compound	symmetry	experimental value	theory	density of states within about 0.2 eV of the Fermi level [states/eV per atom]	mean Fermi velocity [10⁵ m/s]	spin polarisation near the Fermi level [%]	largest spin moment on one atom [μB]
rhombohedral NiCo	R3̄m	NiCo (alloy, Fm-3m): ordered moment 1.8 μB (for Co, neutron diffuse scattering)	LDA	1.131	3.306	-70.41	1.605